Crystal & Symmetry & Case & Theory & Remark & Result & observed \\
\hline
Lu$_{2}$Pt$_{2}$In & P4/mbm & on the lattice of Y2Pt2In & DFT-r2SCAN & doubtful & density of states within about 0.2 eV of the Fermi level 0.520 states/eV per atom & - \\
D019 WCo$_{3}$ & P6$_{3}$/mmc & +1.6% biaxial strain in the (10-10) plane & PET-OMat-S (machine-learned potential) & - & volume 11.8 Å³/atom & unstrained WCo3 (P63/mmc): volume 11.69 Å³/atom (diffraction) \\
MoTi$_{2}$SSe$_{5}$ & P3m1 & - & DFT (LDA) & doubtful: it includes the strain energy of another functional's geometry & energy of formation -1.02 eV/atom & - \\
Zr$_{2}$N$_{2}$Te & P$\bar{3}$m1 & - & SCAN & - & density of states within about 0.2 eV of the Fermi level 0.112 states/eV per atom & - \\
BaSn$_{2}$Te$_{3}$ & P$\bar{3}$m1 & +2.4% uniaxial strain along [0001] & DFT-HSE06 & - & theoretical smallest direct gap 1.008 eV; energy relative to the unstrained cell 2.658 meV/atom; uniaxial stress, positive in tension 1.020 GPa & - \\
Pt4Al5Ge & Cmmm & - & PBEsol+SOC & doubtful: it includes the strain energy of another functional's geometry & energy of formation -0.66 eV/atom & - \\
HfSn$_{2}$S$_{4}$Se$_{2}$ & P$\bar{3}$m1 & - & DFT (LDA) & - & onset of strong absorption (10 per μm) 1.865 eV; reflectance at 589 nm 35.83 %; refractive index at 589 nm 3.818; extinction coefficient at 589 nm 0.766; refractive index at 193 nm 1.768; extinction coefficient at 193 nm 2.466 & - \\
Sn3HfSSe7 & Cm & +1% uniaxial strain along [010] & HISS & - & theoretical band gap 0.78 eV & - \\